{"compound": "BaClN₃", "space_group": "P2₁/m", "method": "B3LYP+SOC", "atomic volume [Å3/atom]": 20.5}
{"compound": "CsLaO2", "space_group": "P63/mmc", "method": "DFT (PBEsol)", "atomic volume [Å3/atom]": 20.5}
{"compound": "6H-SZn", "space_group": "P6₃mc", "system": "under an applied pressure of 1.5 GPa", "method": "DFT (PBEsol)", "atomic volume [Å3/atom]": 18.9, "expt.": "SZn (16-layer polytype, P63mc) at ambient pressure: volume 19.78 Å³/atom (diffraction)"}
{"compound": "Al₄HfTi₂", "space_group": "I4/mmm", "method": "r2SCAN meta-GGA", "atomic volume [Å3/atom]": 16.9}
{"compound": "kesterite-type Cu₂GeNiS₄", "method": "r²SCAN+rVV10", "atomic volume [Å3/atom]": 17.3}
{"compound": "AlLuS₆Y₂", "space_group": "R3", "method": "r2SCAN meta-GGA", "atomic volume [Å3/atom]": 22.6}
{"compound": "ordered Cd₀.₅Zn₀.₅Sc₂O₄", "space_group": "F-43m", "method": "PET-OMAD-S (machine-learned potential)", "atomic volume [Å3/atom]": 12.3}
{"compound": "Pd₂SbSiSr", "space_group": "I4mm", "method": "rev-vdW-DF2", "atomic volume [Å3/atom]": 21.4}
{"compound": "In₃SbTe₂", "space_group": "Immm", "method": "r2SCAN meta-GGA", "atomic volume [Å3/atom]": 29.4}
{"compound": "AsGa₆N₂P₃", "space_group": "P3m1", "system": "+1% biaxial strain parallel to (0001)", "method": "HSE06 hybrid DFT", "atomic volume [Å3/atom]": 17.9}
{"compound": "cadmoselite (CdSe)", "system": "+1% biaxial strain parallel to (10-10)", "method": "DFT (PBEsol)", "atomic volume [Å3/atom]": 28.4, "expt.": "unstrained CdSe (P63mc): volume 28.05 Å³/atom (diffraction)"}
{"compound": "CaMgTe₂", "space_group": "P4/mmm", "method": "HISS", "atomic volume [Å3/atom]": 29.5}